Simulation summary

Task: estimate the CHGNet 0.3.0 (machine-learned potential) result for B2 CoAl in Pm-3m (at p = 9 GPa).
Answer: average volume per atom 11.1 Å^3/atom

Task: estimate the rev-vdW-DF2 result for FeSe in Cmme (-1.5% uniaxial strain along [010]).
Answer: average volume per atom 18.2 Å^3/atom
Measurements on unstrained FeSe (P4/nmm) find a volume of 19.68 Å³/atom (293 K, diffraction).

Task: estimate the optB88-vdW result for CoV2 in Fm-3m.
Answer: average volume per atom 14.2 Å^3/atom

Task: estimate the SevenNet-0 (machine-learned potential) result for orthorhombic HgPbO3 in Cmcm.
Answer: average volume per atom 14.8 Å^3/atom

Q: What does DFT-LDA give for orthorhombic ordered Sn0.75Ge0.25Se in Imma?
A: The average volume per atom is 24.5 Å^3/atom.

Task: estimate the DFT (PBE) result for hexagonal Hf3P2S3 in P-62m ((0001)-plane biaxial strain: -0.5%).
Answer: average volume per atom 19.4 Å^3/atom

Task: estimate the PET-OMat-S (machine-learned potential) result for PdAuBi8 in C222 (-2.25% uniaxial strain along [010]).
Answer: average volume per atom 29.2 Å^3/atom

Task: estimate the DFT (PBEsol) result for tetragonal MoTiTe4 in P4/mmm ((001)-plane biaxial strain: -1.5%).
Answer: average volume per atom 24.6 Å^3/atom

Q: What does DFT (PBEsol) give for trigonal InBSb2 in P3m1?
A: The average volume per atom is 25.3 Å^3/atom.

Q: What does EAM (force field) give for orthorhombic TiMo in Cmmm (at p = 16 GPa) (remark: doubtful: it relaxed to a cell whose proportions differ from the given one's by over 8%)?
A: The average volume per atom is 15.3 Å^3/atom.

Task: estimate the DFT (PBEsol) result for Re3Co3Pt2 in P-6m2.
Answer: average volume per atom 13.1 Å^3/atom

Q: What does DFT (PBEsol) give for cubic Ba2CeRuO6 in Fm-3m?
A: The average volume per atom is 14.7 Å^3/atom.

Q: What does r2SCAN meta-GGA give for cubic Mo in Im-3m (at p = 3 GPa)?
A: The average volume per atom is 15.5 Å^3/atom.
Experimentally, Mo (Im-3m) at ambient pressure has a volume of 15.59 Å³/atom (diffraction).

Task: estimate the DFT (PBE) result for tetragonal Ba2SnPbO6 in P4/mmm.
Answer: average volume per atom 15.5 Å^3/atom

Q: What does optB88-vdW give for hexagonal CrTaS4 in P-6m2 (at p = 0.5 GPa)?
A: The average volume per atom is 18.0 Å^3/atom.

Q: What does PET-OMat-S (machine-learned potential) give for rhombohedral ordered Hg0.5Zn0.5S in R3m?
A: The average volume per atom is 23.4 Å^3/atom.

Task: estimate the PET-OMAD-S (machine-learned potential) result for monoclinic MgInTe2I in P2/m.
Answer: average volume per atom 31.4 Å^3/atom

Task: estimate the DFT (PBE) result for Sr2ZrHfO6 in Amm2 (at 2 GPa).
Answer: average volume per atom 14.2 Å^3/atom

Task: estimate the SevenNet-l3i5 (machine-learned potential) result for trigonal PtBi2 in P31m.
Answer: average volume per atom 27.0 Å^3/atom
In the lab, PtBi2 (Pa-3) shows a volume of 25.09 Å³/atom (diffraction).

Q: What does SevenNet-0 (machine-learned potential) give for monoclinic InScO3 in C2/m (at p = 5 GPa)?
A: The average volume per atom is 12.6 Å^3/atom.

Task: estimate the DFT (PBEsol) result for tetragonal BaSrZr2O6 in P4/mmm.
Answer: average volume per atom 14.4 Å^3/atom

Task: estimate the DFT (PBEsol) result for zinc-blende AlP in F-43m ((110)-plane biaxial strain: +1%).
Answer: average volume per atom 20.7 Å^3/atom

Q: What does RPBE give for CaPd5 in P6/mmm?
A: The average volume per atom is 19.0 Å^3/atom.
Experimentally, CaPd5 (P6/mmm) has a volume of 16.15 Å³/atom (diffraction).

Q: What does DFT (PBE) give for rhombohedral Sc4In3N7 in R-3m ((0001)-plane biaxial strain: -1%)?
A: The average volume per atom is 11.9 Å^3/atom.

Q: What does SevenNet-0 (machine-learned potential) give for La3Y3TaNbO14 in P1 (+0.8% biaxial strain in the (001) plane)?
A: The average volume per atom is 14.6 Å^3/atom.

Task: estimate the GFN1-xTB (tight binding) result for monoclinic ordered AlAs0.75Sb0.25 in Cm ((010)-plane biaxial strain: -0.5%).
Answer: average volume per atom 22.4 Å^3/atom

Q: What does MEAM (force field) give for D022 VPd3?
A: The average volume per atom is 14.5 Å^3/atom.
In the lab, it shows a volume of 14.34 Å³/atom (diffraction).

Task: estimate the DFT (PBE) result for Fe10Si6C in P-31m.
Answer: average volume per atom 10.8 Å^3/atom

Task: estimate the LDA+U result for orthorhombic ordered Cd0.5Zn0.5O in Cmmm.
Answer: average volume per atom 14.1 Å^3/atom

Q: What does SevenNet-l3i5+D3(BJ) (machine-learned potential) give for orthorhombic Ba2SrTi3O9 in Pmm2?
A: The average volume per atom is 12.7 Å^3/atom.

Task: estimate the SCAN result for 2H-ZnS ((0001)-plane biaxial strain: -1%).
Answer: average volume per atom 19.1 Å^3/atom
Measurements on unstrained ZnS (P63mc) find a volume of 19.81 Å³/atom (diffraction).

Task: estimate the EAM (force field) result for rhombohedral Ni3Fe in R-3m (-2% uniaxial strain parallel to [11-20]).
Answer: average volume per atom 10.7 Å^3/atom
When unstrained Ni3Fe (Pm-3m) is measured, the volume is 11.14 Å³/atom (diffraction).